formula  space group  system  measured  theory  remark  result
O5TaV  P2/m  under 10 GPa pressure  -  r²SCAN0  -  calculated Eg^dir 3.193 eV
PtS4Sn  P2/m  +1% isotropic strain within the (100) plane  -  PBE0@PBE  -  calculated Eg^dir 2.147 eV
Cd3MgO6Zn2  P31m  -  -  hybrid DFT (HSE06)  -  calculated Eg^dir 1.787 eV
MnPS3  C2/m  -  optical gap = 2.94 eV (with localised transitions between d levels at lower energies, at 5 K), ordered moment = 4.43 μB (for Mn, by neutron diffraction)  HSE03  -  calculated Eg^dir 2.551 eV; maximum site-projected spin moment 4.451 μB
Ba2O6TiZr  Fm-3m  -  -  hybrid DFT (HSE06)  -  calculated Eg^dir 3.746 eV
Li2TiWO6  R3  -1.2% uniaxial strain along [0001]  -  hybrid DFT (HSE06)  -  calculated Eg^dir 4.227 eV
GeO6Si2  C2  -  -  mBJ  -  calculated Eg^dir 7.498 eV
GeS4Si  I-4  +1% isotropic strain within the (001) plane  -  DFT-LDA  -  calculated Eg^dir 2.460 eV
HgPb5S6  P-6m2  -  -  DFT (PBEsol)  -  calculated Eg^dir 1.294 eV
Mg5Zn2O7  I4/mmm  +2.4% uniaxial strain along [001], other dimensions held  -  DFT (PBE)  -  calculated Eg^dir 2.960 eV
ZrTi3O8  Cmmm  -  -  B3LYP  -  calculated Eg^dir 3.871 eV
cubic perovskite BaO3Ti  -  under 4.5 GPa pressure  BaO3Ti (Pm-3m) at ambient pressure: band gap = 3.41 eV (thermal gap from high-temperature equilibrium conductivity (above 600 C), conductivity minimum vs PO2)  DFT (PBEsol)  -  calculated Eg^dir 1.904 eV
S3SeSn2  P3m1  under 1 GPa pressure  -  PBE+D3(BJ)  -  calculated Eg^dir 0.997 eV
HfO4Si  I-4m2  +0.75% isotropic strain within the (001) plane  -  HSE06@PBE  -  calculated Eg^dir 5.911 eV
MgZn3SSe3  Pm  +2% biaxial strain in the (001) plane, other dimensions held  -  DFT (r2SCAN)  -  calculated Eg^dir 2.042 eV
InNbO4  P-4m2  -  -  hybrid DFT (HSE06)  -  calculated Eg^dir 3.737 eV
In3Ga5P8  Pm  -  -  HSE06@PBE  -  calculated Eg^dir 1.905 eV
BaZrO3  I4/mcm  -0.5% uniaxial strain along [001]  unstrained BaZrO3 (cubic perovskite, Pm-3m): smallest direct gap = 4.86 eV (UV-visible transmittance)  HSE06@PBE  -  calculated Eg^dir 5.114 eV
Hf3S4Se2  -  free-standing 2D crystal, in-plane strain: +0.75%, biaxial  -  WC  -  calculated Eg^dir 1.163 eV
Br5Cl3Zr2  P1  +2.4% (010) biaxial strain, out-of-plane dimension fixed  -  PBE0@PBE  -  calculated Eg^dir 5.115 eV
AlN8Sc7  C2/m  +2.4% [100] uniaxial strain  -  DFT (PBEsol)  doubtful: the gap is so narrow that the bands may be crossed or inverted  calculated Eg^dir 0.807 eV
cubic HfO3Pb  -  -  HfO3Pb (perovskite, Pbam): band gap = 3.4 eV (optical measurement)  hybrid DFT (HSE06)  -  calculated Eg^dir 3.524 eV
GeSi6Sn  P-42m  +1.5% [110] uniaxial strain  -  GW (G0W0@PBE)  -  calculated Eg^dir 0.549 eV
Cd2Cl3P3Ti2  C2/m  under 4.5 GPa pressure  -  PBE+D3(BJ)  doubtful: the gap is so narrow that the bands may be crossed or inverted  calculated Eg^dir 0.570 eV